TiNbSi2 (Immm) | PET-MAD-S 1.6 (machine-learned potential) | atomic volume: 15.1 Å3/atom
diamond-cubic germanium | SCAN | atomic volume: 22.8 Å3/atom; vs experimental value: volume 22.63 Å³/atom (298 K, diffraction)
ScMo2Cr (P2/m), (100)-plane biaxial strain: +1% | PBEsol | atomic volume: 15.3 Å3/atom
titanium(IV) oxide (TiO2) (P6_222) | PBEsol | atomic volume: 19.7 Å3/atom; vs experimental value: TiO2 (P42/mnm): volume 10.39 Å³/atom (300 K, diffraction)